Zr$_{5}$In$_{3}$ (space group Cmmm, #65) by PET-OMAD-S (machine-learned potential) -> lowest zone-center optical phonon frequency (negative if imaginary) 88.67 1/cm
ReCo2Ge (space group Fm-3m), on the lattice of MnCo2Ge by SCAN -> total magnetic moment per atom 1.12 μB per atom
C5Cl3MnO5Sn (space group P21/c), -2% biaxial strain in the (001) plane by HSE06 -> calculated minimum direct band gap 4.698 eV
Sc$_{2}$InAl$_{2}$N$_{5}$ (space group P$\bar{1}$, #2) by SevenNet-l3i5+D3(BJ) (machine-learned potential) -> ΔH$_{f}$ -1.26 eV/atom
L12 TiCo$_{3}$ (space group Pm$\bar{3}$m, #221) by MVS (remark: doubtful) -> total magnetic moment per atom 0.70 μB per atom
Ti$_{5}$Cu$_{3}$Ru$_{2}$ (space group P3m1, #156) by HSE06 (remark: doubtful: it includes the strain energy of another functional's geometry) -> ΔH$_{f}$ 0.08 eV/atom
CsLi$_{2}$Cl$_{3}$ (space group P$\bar{4}$m2, #115), in the unit cell of CsLi$_{2}$Br$_{3}$ by HSE06 -> average distance from each atom to its closest neighbor 2.742 angstrom, d$_{avg}$ (Cl site to first-shell neighbours) 2.549 angstrom
indium selenide bromide (InSeBr) (space group P6$_{3}$mc, #186) by PET-OMAD-S+D3(BJ) (machine-learned potential) (remark: doubtful: the cell is unstable against strain in DFT) -> bulk modulus B$_{0}$ 31 GPa
CaAsP2 (space group P-1) by PBEsol (remark: doubtful: it relaxed to a cell whose proportions differ from the given one's by over 8%) -> transverse wave speed c$_{T}$ in a polycrystalline solid 2.962 km s⁻¹, elastic Debye temperature θ$_{D}$ 356.5 K
Ca$_{3}$Al$_{2}$P$_{4}$ (space group C2/c, #15) by r²SCAN0 -> calculated E$_{g}$ 2.79 eV
Be$_{2}$Zn$_{2}$STe$_{3}$ (space group R3m, #160), strained +2.25% in shear between [11$\bar{2}$0] and [0001] by r²SCAN+D3(BJ) -> energy relative to the unstrained structure 1.107 meV/atom, shearing stress 0.690 GPa
Pd$_{2}$AuAgSn$_{4}$ (space group P$\bar{3}$m1, #164), +1.5% uniaxial strain parallel to [0001] by SCAN -> D(E) averaged from about 0.2 eV below to about 0.2 eV above E$_{F}$ 0.328 states/eV per atom, σ (uniaxial, tension positive) 1.233 GPa
Hg3ZnTe4 (space group Amm2) by PBEsol -> unit-cell parameter a 4.525 angstrom, unit-cell parameter b 9.074 angstrom, lattice parameter c 12.81 angstrom, crystal density 7.433 g/cm3, average distance from each atom to its closest neighbor 2.732 angstrom
Ti$_{3}$Mo (space group Imma, #74) by PET-MAD-S 1.6 (machine-learned potential) (remark: doubtful: it relaxed to a cell whose proportions differ from the given one's by over 8%) -> total energy with respect to the Immm structure 98.75 meV/atom
Hf$_{8}$NiAg$_{3}$ (space group P4/mmm, #123) by PET-OMat-S (machine-learned potential) -> single-crystal elastic constant C44 62.12 GPa, Voigt-Reuss-Hill Poisson ratio ν$_{VRH}$ 0.308, polycrystalline P-wave velocity 3.799 km s⁻¹, transverse wave speed c$_{T}$ in a polycrystalline solid 2.001 km s⁻¹, elastic Debye temperature θ$_{D}$ 245.2 K
C$_{4}$OS$_{5}$ (space group Pc, #7), at p = 4 GPa by HSE06+D3 -> calculated minimum direct band gap 2.185 eV, hole effective mass (harmonic mean over directions) 1.272 mₑ
ScGeSbSe4 (space group R3m), +0.8% biaxial strain in the (0001) plane by LDA -> volume 23.5 Å³ per atom
TiFeN (space group P4/nmm) by HSE06 -> ΔH$_{f}$ -1.17 eV/atom
IrGeTe4 (space group P2/m), on the lattice of IrSnTe4 by rVV10 -> bulk modulus B$_{0}$ 37 GPa
Ca$_{2}$La$_{2}$CuAgO$_{8}$ (space group Amm2, #38) by MACE-MPA-0 (machine-learned potential) -> volume 13.6 Å³ per atom
Cd$_{4}$ZnSeTe$_{4}$ (space group Cm, #8) by PET-MAD-S 1.6 (machine-learned potential) -> volume 32.4 Å³ per atom
ZrTi$_{2}$Pt$_{3}$Si$_{3}$ (space group P3m1, #156), (0001) biaxial strain, ε = -1% by GLLB-SC -> calculated minimum direct band gap 2.074 eV
SnS (space group P4/nmm), started as Cmce by HSE06@PBE (remark: doubtful: differences from other cells or methods may come from unequal k-meshes, smearings or other settings) -> calculated E$_{g}$ 0.60 eV; vs measured: SnS (orthorhombic (GeS-type, Pnma)): band gap = 1.16 eV (single crystal, 20 K, x-polarised optical absorption)
CaYPd$_{2}$Sn$_{2}$ (space group P$\bar{3}$m1, #164) by PBEsol -> single-crystal elastic constant C33 56.59 GPa, single-crystal elastic constant C44 34.22 GPa, Voigt-Reuss-Hill Poisson ratio ν$_{VRH}$ 0.256, polycrystalline P-wave velocity 3.898 km s⁻¹, transverse wave speed c$_{T}$ in a polycrystalline solid 2.231 km s⁻¹, elastic Debye temperature θ$_{D}$ 263.7 K
Ag2NiAu (space group P4/mmm), at 4.5 GPa by HSE06 -> mean Fermi speed 7.918 10⁵ m/s
Ba$_{3}$MgTa$_{2}$S$_{9}$ (space group P$\bar{3}$m1, #164) by MACE-MPA-0 (machine-learned potential) -> bulk modulus B$_{0}$ 57 GPa
Co$_{2}$FeNiS$_{6}$ (space group R3, #146), +0.75% uniaxial strain parallel to [0001] by PBEsol -> unit-cell parameter a 5.620 angstrom, lattice parameter c 14.92 angstrom, crystal density 5.187 g/cm3, average distance from each atom to its closest neighbor 2.184 angstrom, shortest Co–X distance (X in the first shell) 2.177 angstrom, first-shell Co bond distance (max.) 2.273 angstrom
Sb2O3 (space group P21/m) by vdW-DF2 -> electron band mass 1.41 mₑ
Ag2ClI (space group P3m1) by PBEsol -> volume 29.4 Å³ per atom
lanthanum yttrium oxide (LaYO$_{3}$) (space group P$\bar{6}$m2, #187), (0001) biaxial strain, ε = +0.8% by HSE06 -> electron band mass 0.52 mₑ
NpAlGa (space group P6/mmm, #191), +3.6% biaxial strain parallel to (0001), zero out-of-plane strain by HISS -> D(E) averaged from about 0.4 eV below to about 0.4 eV above E$_{F}$ 0.526 states/eV per atom, spin polarisation of the electronic states near the Fermi level 23.44 %, max. atomic spin moment m$_{s}$ 3.801 μ_B
PbGe3SSe3 (space group Cm) by PBEsol -> lowest zone-center optical phonon frequency (negative if imaginary) 37.07 1/cm